| Crystal | Space group | Case | Method | Remark | Result | expt. |
|---|---|---|---|---|---|---|
| orthorhombic CsTiOSe | Pmm2, #25 | - | MACE-MPA-0 (machine-learned potential) | doubtful: it relaxed to a cell whose proportions differ from the given one's by over 8% | arithmetic mean of the Voigt and Reuss shear moduli 7.77 GPa; polycrystalline Young's modulus (Hill) 21.62 GPa; Poisson's ratio (Voigt–Reuss–Hill average) 0.391; longitudinal sound speed in the polycrystalline material 3.276 km s⁻¹; S-wave velocity of the polycrystalline material 1.389 km s⁻¹; Debye temperature from elastic wave velocities 153.2 K | - |
| monoclinic MoSi₃C₄ | Cm, #8 | -2% uniaxial strain along [001] | MACE-MPA-0 (machine-learned potential) | - | average volume per atom 11 Å³/atom | - |
| monoclinic GaAlO₃ | Cm, #8 | +1.5% biaxial strain in the (001) plane | rSCAN | - | computed minimum direct band gap 3.796 eV | GaAlO3 (alloy, R-3c): band gap 6.45 eV (film, XPS energy-loss onset) |
| hexagonal WMoSe₂Te₂ | P6̄m2, #187 | +2.4% biaxial strain in the (0001) plane, other dimensions held | rev-vdW-DF2 | doubtful | energy relative to the unstrained structure 14.43 meV/atom | - |